DFT results

At the HSE06 hybrid DFT level, Co4Ni3Pd3 [P3m1, No. 156] (-1% uniaxial deformation along [11-20]) shows a computed band gap of 0.0 eV.
According to r2SCAN meta-GGA, CoCuInSb [P2/m] has a volume of 18 Å³/atom.
According to HSE06 hybrid DFT, SrSn2Se3 [Immm] has a computed band gap of 1.0 eV.
Experimentally, VI3 (BiI3 type, R-3) has a formation enthalpy of -67 kcal/mol (298 K). According to DFT-LDA, VI3 [C2/m] (remark: doubtful: it includes the strain energy of another functional's geometry) has a formation energy of -0.8 eV/atom.
Measurements on O3SrTi (I4/mcm) find a band gap of 3.26 eV (perovskite, single crystal, 3 K, optical absorption). At the rSCAN level, antiferrodistortive O3SrTi shows a computed smallest direct gap of 2.379 eV.
At the DFT (PBEsol) level, Co5Pb [Cmmm, No. 65] (NM calculation) shows a density of states within about 0.4 eV of the Fermi level of 2.081 states/eV per atom and an energy relative to the ferromagnetic start of 135.7 meV per Co atom.
In experiments on Mn3P (I-4), the volume is 12.13 Å³/atom (diffraction). According to r2SCAN meta-GGA, Mn3P [Cmcm, No. 63] (remark: not the ground state) has a volume of 13 Å³/atom.
According to r2SCAN meta-GGA, AlN7Sc6 [I4/mmm, No. 139] (1.5 GPa) has a change in volume of -0.685 %.
According to HSE06 hybrid DFT, Cd4SSe2SnTe2 [C2/m, No. 12] (using the Pb4SnSTe2Se2 cell parameters) has a computed smallest direct gap of 1.475 eV.
According to DFT (PBEsol), Hf3V2C2N3 [R3m] has a volume of 11 Å³/atom.
According to DFT-LDA, Co2PtSi2Ti [P-4m2, No. 115] has a density of states within about 0.2 eV of the Fermi level of 1.077 states/eV per atom.
According to MACE-MPA-0 (machine-learned potential), BaGaPd2 [R-3m, No. 166] (-1.5% (0001) biaxial strain, out-of-plane dimension fixed) has an energy relative to the unstrained cell of 4.898 meV/atom and a mean in-plane stress, positive in tension of -2.213 GPa.
In the lab, Co0.4Ni0.6 (alloy, Fm-3m) shows a density of 9 g/cm³ (film, electrodeposited). At the DFT (PBEsol) level, Co2Ni3 [Cmmm, No. 65] shows a density of 9.235 g/cm³, a mean distance to the nearest neighbour of 2.317 Å, a lattice constant a of 3.782 Å, a lattice constant b of 11.62 Å, a lattice constant c of 2.405 Å and a mean distance from the Ni site to its first shell of neighbours of 2.502 Å.
At the rVV10 level, C14H14Cl2HgN2O [P-1, No. 2] (3 GPa) (remark: doubtful) shows a hole mass (harmonic mean over directions) of 6.435 m_e.
According to DFT-LDA, 1T-Se2Ti (under a pressure of 4 GPa, starting symmetry P-3c1) (remark: doubtful: it includes the strain energy of another functional's geometry) has an enthalpy relative to the R-3m structure of -83.83 meV/atom.
In experiments on unstrained Ag2Si2Sr (I4/mmm), a = 4.383, c = 10.464 Å (X-ray powder diffraction). In experiments on unstrained Ag2Si2Sr (ThCr2Si2 type, I4/mmm), the density is 5.94 g/cm³ (X-ray density, X-ray diffraction). According to r2SCAN meta-GGA, Ag2Si2Sr [I4/mmm, No. 139] (-2% (001) biaxial strain) has a lattice constant a of 4.302 Å, a lattice constant c of 10.65 Å, a density of 6.059 g/cm³, a mean distance to the nearest neighbour of 2.630 Å, a shortest distance from Ag to its first shell of neighbours of 2.622 Å and a longest distance from Ag to its first shell of neighbours of 2.622 Å.
At the v2-sregTM level, gamma-TiAl [P4/mmm] (+4.5% shear strain between [110] and [001]) shows a density of states within about 0.2 eV of the Fermi level of 0.873 states/eV per atom and a mean Fermi velocity of 3.761 10⁵ m/s.
According to r2SCAN meta-GGA, ordered Sn1.5Si1.5Pb [P3m1, No. 156] has a volume of 31 Å³/atom.
At the DFT (PBEsol) level, Cs2SnPbSe6 [P1] (+2% biaxial strain in the (001) plane, other dimensions held) shows an electron effective mass of 0.54 m_e.
As measured, unstrained O6SrTa2 (orthorhombic, Pnma) has a band gap of 4.4 eV. According to GLLB-SC, O6SrTa2 [P-31m, No. 162] (+1.2% (10-10) biaxial strain) has a computed smallest direct gap of 7.191 eV.
At the r2SCAN meta-GGA level, B4Mn [Pnnm, No. 58] (+2% (100) biaxial strain) shows a density of states within about 0.2 eV of the Fermi level of 0.111 states/eV per atom, a spin polarisation near the Fermi level of 0.99 % and a largest spin moment on one atom of 0.790 μB.
At the PET-MAD-S 1.6 (machine-learned potential) level, chalcopyrite CuTe2Tl shows a bulk modulus of 45 GPa.
At the r2SCAN meta-GGA level, Mn3Pd5 [P2/m, No. 10] shows a computed band gap of 0.0 eV.
At the WC level, Mn3Se2Sn2 [R-3m, No. 166] shows a density of states within about 0.2 eV of the Fermi level of 0.433 states/eV per atom, a spin polarisation near the Fermi level of -22.53 %, a largest spin moment on one atom of 1.773 μB, a magnetocrystalline anisotropy (positive for an easy axis) of 0.088 meV/atom, a magnetocrystalline anisotropy per volume (positive for an easy axis) of 0.835 MJ/m³ and an orbital moment of the most magnetic element of 0.049 μB.
According to r2SCAN+D4, C38H52N2Te2 [P-1, No. 2] has a hole mass (harmonic mean over directions) of 2.553 m_e.
At the vdW-DF-C09 level, CaGa6Pt [P4/mmm, No. 123] (+1% (001) biaxial strain, out-of-plane dimension fixed) shows a density of states within about 0.2 eV of the Fermi level of 0.279 states/eV per atom.
At the DFT (PBEsol) level, ClEuF [P4/nmm, No. 129] (-1% uniaxial deformation along [001]) shows a largest spin moment on one atom of 6.672 μB, an energy relative to the unstrained cell of 0.401 meV/atom and a uniaxial stress, positive in tension of -0.573 GPa.
At the HSE06 hybrid DFT level, Al4Ir5RuTa2 [I4/mmm, No. 139] shows a volume of 14 Å³/atom.
At the WC level, Ni7Mg [Fm-3m] (+0.5% biaxial strain in the (001) plane) (remark: doubtful) shows a magnetic moment of 0.4 μB/atom.
According to PET-OMat-S (machine-learned potential), AgIn3Sb3 [I4mm, No. 107] (remark: doubtful: it relaxed to a cell whose proportions differ from the given one's by over 8%) has a formation energy of 0.1 eV/atom.
At the r2SCAN meta-GGA level, AuO2Sr [Cmmm, No. 65] shows a formation energy of -1.6 eV/atom.
At the TPSS level, ordered K2Na0.25Li0.75P [Imm2, No. 44] (remark: doubtful: it includes the strain energy of another functional's geometry) shows a formation energy of -0.4 eV/atom.